Computed values

Ag2PS3 (Imm2, #44) by SG4 (remark: without LO-TO splitting) => highest-frequency Γ mode without LO–TO splitting 485 cm^-1
La3H2FCl6 (Cm, #8) by DD-r2SCANH => calculated band gap 7.04 eV
WMoRu3Rh3 (Amm2, #38) by hybrid DFT (HSE06) => calculated band gap 0.00 eV
Ti2FeIr2NiAl2 (P-4m2) by hybrid DFT (HSE06) (remark: without LO-TO splitting) => highest-frequency Γ mode without LO–TO splitting 422 cm^-1
Ti3GaB (Pm-3m, #221) by DFT (PBEsol) => bulk elastic modulus 138 GPa
SnMgSe2 (P63mc), -0.8% uniaxial strain along [1-100] by hybrid DFT (HSE06) => calculated band gap 1.43 eV
PtTe (R-3m, #166), -2.4% uniaxial strain along [1-100] by HSE06+D3(BJ) => mean atomic volume 21.2 Å^3/atom [observed: unstrained PtTe (R-3m): volume 22.65 Å³/atom (diffraction)]
SnSeS4 (P2/m, #10), at 2 GPa by rVV10 (remark: without LO-TO splitting) => highest-frequency Γ mode without LO–TO splitting 325 cm^-1